YNiIn2 (Cmcm): theory against experiment

### Volume
| source | value | notes |
|---|---|---|
| DFT-r2SCAN | 20.59 Å³/atom | calculated |
| r2SCAN+rVV10 | 20.32 Å³/atom | calculated |
| SOGGA11 | 22.25 Å³/atom | calculated |
| AM05 | 20.01 Å³/atom | calculated |
| BLYP | 22.08 Å³/atom | calculated |
| PET-OMat-S (machine-learned potential) | 20.95 Å³/atom | calculated |
| DFT-PBEsol | 20.04 Å³/atom | calculated |
| DFT-HSE06 | 20.61 Å³/atom | calculated |
| SOGGA | 19.87 Å³/atom | calculated |
| HISS | 20.41 Å³/atom | calculated |
| DFT-PBE | 21.05 Å³/atom | calculated |
| MACE-MPA-0 (machine-learned potential) | 20.96 Å³/atom | calculated |
| measured | 20.52 Å³/atom | diffraction |